Computed values

[r2SCAN+U] Hg1 Ni3 O4 (space group P6_3/mmc): energy of formation = -1.0 eV per atom
[r2SCAN+rVV10] Au1 O4 Ta1 (space group P2_1/c): energy of formation = -1.8 eV per atom
[rev-vdW-DF2] hexagonal Bi2Ge2Te5 (space group P-3m1): energy of formation = -0.2 eV per atom [experiment: formation enthalpy = -210 kJ/mol (powder, 298 K, EMF of concentration cells)]
[r²SCAN] Dy1 Fe4 Si2 (space group Pnnm): energy of formation = -0.4 eV per atom